| compound | symmetry | case | theory | remark | result | observed |
|---|---|---|---|---|---|---|
| CaI2 | Pnma | - | DFT-PBEsol | - | bulk modulus 12 GPa | - |
| Ga2AlAs2Bi | #156 | - | PET-OMAD-S (machine-learned potential) | - | formation energy -0.15 eV per atom | - |
| antipolar orthorhombic hafnium(IV) oxide | - | [100] axis strained uniaxially by +2% | DFT-PBEsol | - | volume 10.9 Å³ per atom | unstrained HfO2 (Pbca): volume 11.04 Å³/atom (diffraction) |
| Mg3La3Pt2Li | #189 | - | OFR2 | doubtful: it includes the strain energy of another functional's geometry | formation energy -0.63 eV per atom | - |
| AuSi4P2 | #12 | - | DFT-r2SCAN | - | density 4.926 g/cm³; mean distance to the nearest neighbour 2.326 Å; lattice constant a 13.11 Å; lattice constant b 3.412 Å; lattice constant c 6.049 Å; β of the conventional cell 112.3 ° | - |
| NaLuTe2 | R-3m | - | DFT-r2SCAN | - | bulk modulus 34 GPa | - |
| ZrPtAl | #189 | - | MS-B86bl | - | computed band gap 0.00 eV | - |
| ScNiO3 | #161 | - | DFT-PBEsol | - | volume 10.0 Å³ per atom | - |
| Mg4Rh2PtAu | #166 | - | MS0 | doubtful: it includes the strain energy of another functional's geometry | formation energy -0.69 eV per atom | - |
| LuZnPO | #166 | [0001] axis strained uniaxially by -2.4% | DFT-r2SCAN | - | computed smallest direct gap 1.627 eV | - |
| lutetium monogermanide | #63 | with the lattice vectors of YGe | PET-MAD-S 1.6 (machine-learned potential) | - | shear modulus (Hill average) 41.56 GPa; Young's modulus (Hill average) 100.5 GPa; Poisson's ratio (Hill average) 0.209; longitudinal speed of sound in a polycrystal 3.545 km/s; transverse speed of sound in a polycrystal 2.150 km/s; elastic Debye temperature 249.2 K | - |
| RuCoCu2Al2 | #42 | - | r2SCAN+rVV10 | - | net magnetic moment 0.47 μB per atom | - |
| Mo4Cr3WMn4Si4 | #215 | - | SevenNet-l3i5 (machine-learned potential) | - | bulk modulus 336 GPa | - |
| MgIn2Se2Te2 | #5 | under biaxial strain of -1.2% in the (001) plane | DFT-HSE06 | - | mean electron effective mass 0.18 electron masses | - |
| UV2 | #227 | [001] axis strained uniaxially by +3% | PBEsol+SOC | - | computed band gap 0.00 eV | - |
| molybdenum diphosphide | #36 | [100] axis strained uniaxially by +1.5% | TM | - | density of states within about 0.2 eV of the Fermi level 0.182 states/eV per atom | - |
| ScV2 | #191 | under biaxial strain of +2% in the (0001) plane | rSCAN | - | computed band gap 0.00 eV | - |
| lithium rubidium molybdate | #173 | - | DFT-HSE06 | - | formation energy -2.17 eV per atom | - |
| Na2Hg2CaBi2 | R-3m | +2% biaxial strain in the (0001) plane, other dimensions held | MACE-MPA-0 (machine-learned potential) | - | energy relative to the unstrained cell 4.377 meV/atom; mean in-plane stress, positive in tension 1.084 GPa | - |
| TiFeNiZn | #216 | - | mBEEF | - | density of states within about 0.2 eV of the Fermi level 0.226 states/eV per atom; mean Fermi velocity 2.373 10⁵ m/s | - |
| RuAg2O2F4 | #12 | - | SOGGA | - | computed band gap 0.60 eV | - |
| CoPd3Au2Sn8 | Pm | - | r2SCAN+rVV10 | - | density of states within about 0.4 eV of the Fermi level 0.384 states/eV per atom | - |
| CoPtRu6Si8 | #6 | - | MACE-MPA-0 (machine-learned potential) | - | lowest optical phonon at the zone centre (negative if imaginary) 75.40 cm⁻¹ | - |
| TiSnPtSe6 | #156 | [1-100] axis strained uniaxially by +2% | rev-vdW-DF2 | - | reflectance at 589 nm 46.61 %; refractive index at 589 nm 3.482; extinction coefficient at 589 nm 2.449; refractive index at 193 nm 1.378; extinction coefficient at 193 nm 2.143 | - |
| KSbSe2 | #127 | - | SevenNet-0 (machine-learned potential) | without LO-TO splitting | highest zone-center phonon frequency 171 cm⁻¹ | - |
| C5H5BrNO4Re | P-1 | at 1 GPa | rVV10 | without LO-TO splitting | highest zone-center phonon frequency 3246 cm⁻¹ | - |
| AlGa | #166 | -1.5% (0001) biaxial strain, out-of-plane dimension fixed | LAK | - | density of states within about 0.2 eV of the Fermi level 0.358 states/eV per atom; mean Fermi velocity 15.14 10⁵ m/s | - |
| TiNbPd8 | P4/m | at 2 GPa | HISS | - | volume 14.8 Å³ per atom | - |
| scheelite-type lead tungsten oxide | - | - | DFT-PBEsol | - | volume 14.8 Å³ per atom | volume 14.99 Å³/atom (290 K, diffraction) |
| Pd7Ge | #225 | - | optB88-vdW | - | density of states within about 0.2 eV of the Fermi level 1.304 states/eV per atom | - |
| WAl5 | #155 | under biaxial strain of +1% in the (10-10) plane | OFR2 | - | volume 15.2 Å³ per atom | - |
| Pb3SnHg2Te6 | #156 | - | DFT (LDA) | - | computed band gap 0.00 eV | - |